First-principles data

Ba3 Cu2 O5 Sc2 Te2 in I4/mmm; DFT-PBEsol (remark: without LO-TO splitting); top optical phonon 720 cm-1
Ba1 In2 Y1 in P4/mmm; hybrid DFT (HSE06) (remark: without LO-TO splitting); top optical phonon 124 cm-1
Cd1 S2 Sn1 in R-3m; MACE-MPA-0 (machine-learned potential) (remark: without LO-TO splitting); top optical phonon 232 cm-1
Cu1 Hf1 Pd3 Zn1 in R3m, at the lattice parameters of HfMn3CuZn; hybrid DFT (HSE06) (remark: without LO-TO splitting); top optical phonon 541 cm-1
SrAgO2 in P4/mmm; BEEF-vdW (remark: without LO-TO splitting); top optical phonon 512 cm-1
Hf1 Nb1 S4 in P-6m2; rVV10 (remark: without LO-TO splitting); top optical phonon 371 cm-1
Sc2MoAl2Ga in C2/m, +5.4% shear strain between [010] and [100]; PET-OMAD-S (machine-learned potential) (remark: without LO-TO splitting); top optical phonon 430 cm-1
N1 Ta2 Ti1 in P4/nmm; PET-OMAD-S (machine-learned potential) (remark: without LO-TO splitting); top optical phonon 641 cm-1
V3B4 in Immm, on the lattice of Mo3B4; hybrid DFT (HSE06) (remark: without LO-TO splitting); top optical phonon 738 cm-1
Bi4 Mg1 O8 in P-1, under biaxial strain of +2% in the (001) plane, other dimensions fixed; PET-OMAD-S+D3(BJ) (machine-learned potential) (remark: without LO-TO splitting); top optical phonon 530 cm-1
Co1 Ni3 in R-3m, +2.4% isotropic strain within the (0001) plane; EAM (force field) (remark: without LO-TO splitting); top optical phonon 307 cm-1
Al1 B1 Ga2 N4 in P3m1; DFT-PBEsol (remark: without LO-TO splitting); top optical phonon 1098 cm-1
Bi1 F1 Te1 in P63mc, +2% isotropic strain within the (0001) plane; DFT-PBEsol (remark: without LO-TO splitting); top optical phonon 201 cm-1
SeO2 in P42/mbc, +1.5% shear strain between [110] and [001]; rVV10 (remark: without LO-TO splitting); top optical phonon 867 cm-1
In1 Ni1 Pd1 in P4/nmm; SevenNet-l3i5 (machine-learned potential) (remark: without LO-TO splitting); top optical phonon 195 cm-1
As1 Nb1 in I41md; CHGNet 0.3.0 (machine-learned potential) (remark: without LO-TO splitting); top optical phonon 172 cm-1; vs experimental value: highest zone-centre phonon 275 cm⁻¹ (body-centred tetragonal, non-centrosymmetric (C4v), single crystal, 300 K, Raman spectroscopy)
Al3 Ga1 In2 Sb6 in P31m; DFT (r2SCAN) (remark: without LO-TO splitting); top optical phonon 310 cm-1
Hg1 Se1 Te3 Zn3 in Amm2; DFT (r2SCAN) (remark: without LO-TO splitting); top optical phonon 177 cm-1
As1 Ga1 In4 P4 in Imm2, at the lattice parameters of In4GaP4Sb; GFN1-xTB (tight binding) (remark: without LO-TO splitting); top optical phonon 336 cm-1
Ga1 Hf1 Rh1 Ru1 in F-43m, under biaxial strain of +4.5% in the (001) plane, other dimensions fixed; PET-OMat-S (machine-learned potential) (remark: without LO-TO splitting); top optical phonon 183 cm-1
Li2ZnBr4 in P-42m; PBEsol+U+D3(BJ)-ATM (remark: without LO-TO splitting); top optical phonon 363 cm-1
CsNaCdS2 in I-4m2; PET-OMat-S (machine-learned potential) (remark: without LO-TO splitting); top optical phonon 273 cm-1
BaMg2O3 in P-3m1; DFT-PBEsol (remark: without LO-TO splitting); top optical phonon 553 cm-1
Ga4 N1 P2 Sb1 in P3m1, +2% uniaxial deformation along [1-100]; MACE-MPA-0 (machine-learned potential) (remark: without LO-TO splitting); top optical phonon 486 cm-1
K1 S1 Sc1 Se1 in P3m1; PET-OMat-S (machine-learned potential) (remark: without LO-TO splitting); top optical phonon 305 cm-1
Al3 As2 P1 in I-4m2, pressurized to 2 GPa; DFT (r2SCAN) (remark: without LO-TO splitting); top optical phonon 445 cm-1
Ba1 Hf1 P2 in R-3m; hybrid DFT (HSE06) (remark: without LO-TO splitting); top optical phonon 322 cm-1
Li1 Se2 Zr1 in P-3m1, +1.5% uniaxial deformation along [0001]; DFT-PBEsol (remark: without LO-TO splitting); top optical phonon 314 cm-1
ordered AlSb0.75As0.25 in R-3m; hybrid DFT (HSE06) (remark: without LO-TO splitting); top optical phonon 283 cm-1
ordered CdSe0.2Te0.8 in Imm2; Stillinger-Weber (force field) (remark: without LO-TO splitting); top optical phonon 233 cm-1
N2 Pb1 Ti1 Zr1 in Cmcm, at the lattice parameters of ZrTiPbO2; DFT-PBEsol (remark: without LO-TO splitting); top optical phonon 820 cm-1
Bi1 P1 Zn1 in I212121; MACE-MPA-0 (machine-learned potential) (remark: without LO-TO splitting); top optical phonon 268 cm-1